Simulation summary

InAg2Au3 (space group Pmmn), (100) slab, 7.2 Å thick / r²SCAN+SOC (remark: doubtful: it includes the strain energy of another functional's geometry) / γ_surf 0.78 J/m^2
CrIr2 (space group P-62m), neutral Ir-on-Cr antisite (site 2 of 2), 27-atom cell, Cr-rich / optPBE-vdW (remark: doubtful: it includes the strain energy of another functional's geometry) / E_f 1.08 eV
D03 GaFe3 / AM05 / max. atomic spin moment ms 2.382 μ_B; vs experiment: ordered moment 1.7 μB (for Fe)
V5Se4 (space group I4/m), Co substituting for V (12-fold site), 1 in 15 / DFT-HSE06 / substitution energy E_sub 2.35 eV
In3Sc4Mg (space group Pmma) / DFT-r2SCAN / N(E) within ~0.4 eV of EF 0.735 states/eV per atom
ordered Hg0.75Zn0.25S (space group Cm), (010) slab, 4.0 Å thick / HISS+SOC / E_vac − E_VBM 6.54 eV
Co2RhSc3Ge3 (space group Amm2), (010) slab, 11.0 Å thick / DFT-HSE06 / theoretical band gap 0.00 eV
Mg2RuCoSb2 (space group C2/c), neutral Mg-on-Co antisite, 24-atom cell / DFT-PBEsol / mean outward relaxation of the nearest neighbours around the defect 0.080 Å / largest host-atom relaxation distance 0.192 Å
ZnCu2Au (space group I-4m2) / OFR2 (remark: doubtful: it includes the strain energy of another functional's geometry) / E_form -0.11 eV/atom
MgSc2Fe (space group P4/mmm), (110) surface, 11.0 Å film / DFT-PBEsol / N(E) within ~0.2 eV of EF 1.079 states/eV per atom
Ca2MnI6, Cu substituting for Mn in a sheet, 1 in 4 / DFT-HSE06 (remark: doubtful: the cell's symmetry or starting geometry may have kept it from a lower structure) / theoretical largest gap near EF 3.077 eV / theoretical E_gap (HOMO-LUMO) 1.029 eV
Ni2SnSb (space group Pmmn) / SevenNet-0 (machine-learned potential) / K0 116 GPa
CuW4Ta5 (space group P4/mmm), (101) slab, 12.6 Å thick / DFT-r2SCAN / average nearest-neighbor distance 2.695 Å / film thickness (nucleus to nucleus) 11.60 Å / separation of the closest pair of atoms 2.575 Å
V5Si (space group Cmmm), (100) slab, 4.1 Å thick / DFT-HSE06 / theoretical band gap 0.00 eV
Rb2TeSe2 (space group Cmc21), (110) surface, 6.3 Å film / MS0 / CBM depth below vacuum 1.92 eV
Nb2FeS6, Fe_Nb^0 in a sheet, 27 atoms/cell / DFT-PBEsol / N(E) within ~0.4 eV of EF 0.417 states/eV per atom / spin polarisation of the electronic states near the Fermi level -33.59 % / cell spin magnetic moment 6.493 μ_B / max. atomic spin moment ms 2.131 μ_B
anticotunnite dimagnesium silicide / vdW-DF2 / N(E) within ~0.4 eV of EF 0.206 states/eV per atom
Mo3W2S2Se8, Al_Mo (site 3 of 3) in a sheet, 1 in every 6 substituted / DFT-PBEsol / WF 5.10 eV
Pb5Mg3S8 (space group Amm2), Be_Mg (site 1 of 2), 1 in every 6 substituted / mBEEF (remark: doubtful: it includes the strain energy of another functional's geometry) / substitution energy E_sub 1.58 eV
rh-diindium trioxide, Rh_In, 1 in every 12 substituted / DFT-HSE06 / theoretical E_gap (HOMO-LUMO) 1.796 eV
Fe2LaPN (space group Cmcm), (100) slab, 7.5 Å thick / DFT-HSE06 / N(E) within ~0.2 eV of EF 0.350 states/eV per atom
AlAg2Y3 (space group P-3m1) / PET-OMat-S (machine-learned potential) / K0 63 GPa
FeIr2 (space group P-3m1), (11-20) surface, 5.3 Å film / DFT-PBEsol / N(E) within ~0.2 eV of EF 1.289 states/eV per atom / spin polarisation of the electronic states near the Fermi level 1.56 % / max. atomic spin moment ms 2.758 μ_B
Sc8Se6Te3S3 (space group P2/m) / rev-vdW-DF2 / E_form -1.62 eV/atom